Simulation summary

We ran rSCAN on cubic Au1 Ca2 P1 (space group Fm3̄m) and found that its mean atomic volume is 23 A^3/atom.
We ran GGA-PBEsol on Ca2Si (space group Fm-3m) and found that its mean atomic volume is 30 A^3/atom.
We ran r²SCAN on PbGe2SSeTe (space group I4mm) and found that its mean atomic volume is 26 A^3/atom.
When AgAlSiS4 (space group I-4) (-0.5% biaxial strain in the (001) plane) is calculated with r²SCAN+D4, the mean atomic volume is 22 A^3/atom.
When trigonal Mg1 Sb2 Sr2 (space group P3̄m1) is calculated with GGA-PBEsol, the mean atomic volume is 34 A^3/atom.
When Mg2SSe (space group R-3m) (-1% biaxial strain in the (0001) plane) is calculated with BEEF-vdW, the mean atomic volume is 19 A^3/atom.
When monoclinic Ge3 O9 Si1 Sn1 (space group C2) is calculated with HSE, the mean atomic volume is 12 A^3/atom.
We ran AM05 on tetragonal Pt1 W2 (space group I4/mcm) and found that its mean atomic volume is 16 A^3/atom.
When LuBiO3 (space group R-3) (at 2 GPa) is calculated with PET-OMAD-S (machine-learned potential), the mean atomic volume is 15 A^3/atom.
When hexagonal Pd2 Sn1 Zr1 (space group P6₃/mmc) is calculated with GGA-PBEsol, the mean atomic volume is 18 A^3/atom.
When β1-Cu₃Al (space group Fm3̄m) is calculated with EAM (force field), the mean atomic volume is 11 A^3/atom.
When monoclinic Ga2 S2 Te2 Zn1 (space group C2) is calculated with r²SCAN+D3(BJ)-ATM, the mean atomic volume is 26 A^3/atom.
We ran HSE on monoclinic KO₃ (potassium ozonide) (space group P2₁) and found that its mean atomic volume is 16 A^3/atom. Experiment gives KO3 (I4/mcm) a volume of 16.35 Å³/atom (diffraction).
When CuAu-ordered InGaSb₂ (superlattice period 1 + 1) is calculated with GGA-PBEsol, the mean atomic volume is 32 A^3/atom.
We ran r²SCAN+SOC on Zr3Nb3N4 (space group R32) and found that its mean atomic volume is 13 A^3/atom.
We ran r²SCAN on Ba3MgO4 (space group Cmmm) and found that its mean atomic volume is 19 A^3/atom.
We ran SOGGA11 on orthorhombic Al1 Ga1 Mg1 O4 (space group Cmc2₁) and found that its mean atomic volume is 9 A^3/atom.
When hexagonal La1 Si6 Sr2 (space group P6/mmm) is calculated with r²SCAN, the mean atomic volume is 22 A^3/atom.
When TiPdZnAl (space group F-43m) is calculated with r²SCAN, the mean atomic volume is 15 A^3/atom.
We ran MACE-MPA-0 (machine-learned potential) on B20 nickel monosilicide (space group P2₁3) (-3% equibiaxial strain in (001)) and found that its mean atomic volume is 11 A^3/atom. Measurements on unstrained NiSi (Pnma) find a volume of 12.09 Å³/atom (diffraction).
We ran HSEsol on tetragonal Ge3 Si5 Ti2 W2 (space group P4mm) and found that its mean atomic volume is 14 A^3/atom.
We ran vdW-DF2 on L10 VPt (+1.5% equibiaxial strain in (100)) and found that its mean atomic volume is 16 A^3/atom. Experiment gives unstrained VPt (P4/mmm) a volume of 14.08 Å³/atom (diffraction).
When orthorhombic Ni1 Rh1 W2 (space group Pmm2) is calculated with HSE, the mean atomic volume is 14 A^3/atom.
When hexagonal Ag1 K1 Se1 (space group P6₃/mmc) is calculated with r²SCAN, the mean atomic volume is 27 A^3/atom. In the lab, Ag1 K1 Se1 (P4/nmm) shows a volume of 25.84 Å³/atom (diffraction).